First-principles data

DFT (r2SCAN) gives 211 MAX phase Ti2AlC an a of 3.058 angstrom, a unit-cell edge length c of 13.71 angstrom, a density ρ of 4.031 g/cm^3 and a mean distance to the closest neighbouring atom of 2.300 angstrom. Measurements on it find a = 3.058, c = 13.649 Å (polycrystal) and a density of 4.1 g/cm³ (211 MAX phase).
DFT (PBE) gives MnCoNi2 in Pmmm (-4.5% uniaxial strain along [001]) an a of 2.501 angstrom, a lattice constant b of 3.644 angstrom, a unit-cell edge length c of 4.811 angstrom, a density ρ of 8.759 g/cm^3, a mean distance to the closest neighbouring atom of 2.385 angstrom and a minimum distance from Co to its nearest neighbors of 2.406 angstrom.
DFT (r2SCAN) gives Ba2TiPbO6 in Amm2 an a of 8.176 angstrom, a lattice constant b of 5.951 angstrom, a unit-cell edge length c of 6.009 angstrom, a density ρ of 7.109 g/cm^3, a mean distance to the closest neighbouring atom of 2.136 angstrom and a minimum distance from Ti to its nearest neighbors of 1.841 angstrom.
DFT (PBEsol) predicts that D019 Ti3Ga ((0001)-plane biaxial strain: +1.5%) has an a of 5.704 angstrom, a unit-cell edge length c of 4.552 angstrom, a density ρ of 5.522 g/cm^3, a mean distance to the closest neighbouring atom of 2.790 angstrom, a minimum distance from Ga to its nearest neighbors of 2.790 angstrom and a distance from Ga to its farthest first-shell neighbor of 2.852 angstrom. Measurements on unstrained Ti3Ga (Ni3Sn type, P63/mmc) find a = 5.75 Å.
DFT (PBEsol) predicts that Fe2CoNi in P4/mmm has an a of 2.875 angstrom, a unit-cell edge length c of 5.313 angstrom, a density ρ of 8.672 g/cm^3 and a mean distance to the closest neighbouring atom of 2.427 angstrom.
DFT (PBE) predicts that ordered Sn0.5Ge0.5O2 in P21/c ((100)-plane biaxial strain: -0.75%) has an a of 5.557 angstrom, a lattice constant b of 4.658 angstrom, a unit-cell edge length c of 5.514 angstrom, a density ρ of 6.413 g/cm^3, a mean distance to the closest neighbouring atom of 1.935 angstrom and a minimum distance from Ge to its nearest neighbors of 1.891 angstrom.
DFT (PBEsol) gives Ba2TiSnO6 in P4/mmm ((001)-plane biaxial strain: -0.75%) an a of 5.673 angstrom, a unit-cell edge length c of 4.083 angstrom, a density ρ of 6.789 g/cm^3, a mean distance to the closest neighbouring atom of 2.155 angstrom, a minimum distance from Ti to its nearest neighbors of 1.950 angstrom and a distance from Ti to its farthest first-shell neighbor of 2.041 angstrom.
DFT (PBE) predicts that SnWO5 in Pmc21 ((100)-plane biaxial strain: +1.6%) has an a of 3.771 angstrom, a lattice constant b of 6.303 angstrom, a unit-cell edge length c of 11.01 angstrom, a density ρ of 4.854 g/cm^3, a mean distance to the closest neighbouring atom of 1.886 angstrom and a minimum distance from W to its nearest neighbors of 1.813 angstrom.
DFT (PBE) gives ordered Sn0.2Si0.8C in Imm2 ((001)-plane biaxial strain: -3%) an a of 3.089 angstrom, a lattice constant b of 15.52 angstrom, a unit-cell edge length c of 4.608 angstrom, a density ρ of 4.378 g/cm^3, a mean distance to the closest neighbouring atom of 1.890 angstrom and a minimum distance from Sn to its nearest neighbors of 2.103 angstrom.
DFT (PBE) predicts that RuCo3Si8 in R-3m (at 7.5 GPa) has an a of 3.737 angstrom, a unit-cell edge length c of 38.34 angstrom, a density ρ of 5.399 g/cm^3 and a mean distance to the closest neighbouring atom of 2.283 angstrom.
DFT (PBE) predicts that ordered Cd0.25Zn0.75O in Pm ((001)-plane biaxial strain: +1.5%) has an a of 5.534 angstrom, a lattice constant b of 3.406 angstrom, a unit-cell edge length c of 5.792 angstrom, a density ρ of 5.667 g/cm^3, a mean distance to the closest neighbouring atom of 2.030 angstrom and a minimum distance from Cd to its nearest neighbors of 2.188 angstrom.
DFT (r2SCAN) gives Ga3Te2S in P-3m1 (P-3m1-type order, 33% pairs of dissimilar atoms) an a of 4.019 angstrom, a unit-cell edge length c of 9.734 angstrom, a density ρ of 6.054 g/cm^3 and a mean distance to the closest neighbouring atom of 2.788 angstrom.
DFT (PBEsol) gives HfTi3Si4 in Pmmm an a of 3.666 angstrom, a lattice constant b of 4.266 angstrom, a unit-cell edge length c of 7.606 angstrom, a density ρ of 6.065 g/cm^3 and a mean distance to the closest neighbouring atom of 2.622 angstrom.
DFT (PBE) predicts that Y2Sc3N5 in C2/m has an a of 10.97 angstrom, a lattice constant b of 3.297 angstrom, a unit-cell edge length c of 8.093 angstrom, a density ρ of 4.984 g/cm^3, a mean distance to the closest neighbouring atom of 2.281 angstrom and a ∠(a, c) of the conventional cell of 119.4 °.
DFT (PBE) predicts that orthorhombic lanthanum orthotantalate has an a of 3.972 angstrom, a lattice constant b of 14.99 angstrom, a unit-cell edge length c of 5.665 angstrom, a density ρ of 7.557 g/cm^3 and a mean distance to the closest neighbouring atom of 2.040 angstrom. When LaTaO4 (Cmc21) is measured, a = 3.935, b = 14.757, c = 5.633 Å (diffraction, on the paper's own axes).
DFT (r2SCAN) predicts that Pb4Zr2Sb2O13 in Imm2 (-3.6% uniaxial strain along [100]) has an a of 7.273 angstrom, a lattice constant b of 7.625 angstrom, a unit-cell edge length c of 10.86 angstrom, a density ρ of 8.068 g/cm^3, a mean distance to the closest neighbouring atom of 2.074 angstrom and a minimum distance from O to its nearest neighbors of 1.957 angstrom.
DFT (PBEsol) gives InAl2Sb3 in P3m1 (+0.5% uniaxial deformation along [0001]) an a of 4.440 angstrom, a unit-cell edge length c of 10.93 angstrom, a density ρ of 4.753 g/cm^3, a mean distance to the closest neighbouring atom of 2.694 angstrom, a minimum distance from Sb to its nearest neighbors of 2.665 angstrom and a distance from Sb to its farthest first-shell neighbor of 2.821 angstrom.
DFT (PBE) gives pre-perovskite lead(II) titanate ((001)-plane biaxial strain: +1.5%) an a of 12.87 angstrom, a unit-cell edge length c of 3.770 angstrom, a density ρ of 6.447 g/cm^3, a mean distance to the closest neighbouring atom of 1.932 angstrom, a minimum distance from O to its nearest neighbors of 1.784 angstrom and a distance from O to its farthest first-shell neighbor of 1.956 angstrom. In the lab, unstrained PbTiO3 (I4/m) shows a = 12.385, c = 3.82 Å (293 K, synchrotron powder diffraction). In the lab, unstrained PbTiO3 (P4mm) shows a density of 7.9 g/cm³ (single crystal).
DFT (PBEsol) predicts that Cs3CuO in P63/mmc (-0.5% uniaxial deformation along [1-100]) has an a of 7.753 angstrom, a unit-cell edge length c of 6.984 angstrom, a density ρ of 4.359 g/cm^3, a mean distance to the closest neighbouring atom of 2.984 angstrom, a minimum distance from Cu to its nearest neighbors of 3.876 angstrom and a distance from Cu to its farthest first-shell neighbor of 4.207 angstrom.
DFT (PBEsol) predicts that LuInGa2O6 in R3 (-1.6% biaxial strain in the (0001) plane) has an a of 5.163 angstrom, a unit-cell edge length c of 14.41 angstrom, a density ρ of 7.863 g/cm^3, a mean distance to the closest neighbouring atom of 1.976 angstrom, a minimum distance from Lu to its nearest neighbors of 2.114 angstrom and a distance from Lu to its farthest first-shell neighbor of 2.265 angstrom.
DFT (PBEsol) predicts that In4Ga2P3As3 in Cm ((001)-plane biaxial strain: -1%) has an a of 17.86 angstrom, a lattice constant b of 4.086 angstrom, a unit-cell edge length c of 8.278 angstrom, a density ρ of 5.172 g/cm^3, a mean distance to the closest neighbouring atom of 2.483 angstrom and a minimum distance from In to its nearest neighbors of 2.521 angstrom.
DFT (r2SCAN) predicts that rutile niobium(IV) oxide in P42/mnm has an a of 4.942 angstrom, a unit-cell edge length c of 2.891 angstrom, a density ρ of 5.873 g/cm^3, a mean distance to the closest neighbouring atom of 2.005 angstrom, a minimum distance from Nb to its nearest neighbors of 2.005 angstrom and a distance from Nb to its farthest first-shell neighbor of 2.076 angstrom. Experimentally, it has a = 4.82, c = 2.98 Å (C4 (rutile type)) and a density of 5.9 g/cm³ (rutile type).
DFT-LDA gives CdSn3S2Se2 in R-3m ((0001)-plane biaxial strain: -0.5%) an a of 4.027 angstrom, a unit-cell edge length c of 39.55 angstrom, a density ρ of 6.195 g/cm^3, a mean distance to the closest neighbouring atom of 2.827 angstrom, a minimum distance from Sn to its nearest neighbors of 2.845 angstrom and a distance from Sn to its farthest first-shell neighbor of 2.922 angstrom.
DFT (PBEsol) gives ordered Sc0.5In0.5N in R-3m (-4.5% uniaxial deformation along [0001]) an a of 3.282 angstrom, a unit-cell edge length c of 14.85 angstrom, a density ρ of 6.752 g/cm^3, a mean distance to the closest neighbouring atom of 2.246 angstrom, a minimum distance from Sc to its nearest neighbors of 2.227 angstrom and a distance from Sc to its farthest first-shell neighbor of 2.227 angstrom.